First-principles data

[LDA] 3R-InCuO2, pressurized to 3 GPa (remark: without LO-TO splitting): top zone-centre optical mode = 703 1/cm [measured: InCuO2 (3-layer polytype, R-3m) at ambient pressure: highest zone-centre phonon 678 cm⁻¹ (powder, Raman)]
[PET-OMat-S (machine-learned potential)] InPd2Au (space group P3m1) (remark: without LO-TO splitting): top zone-centre optical mode = 195 1/cm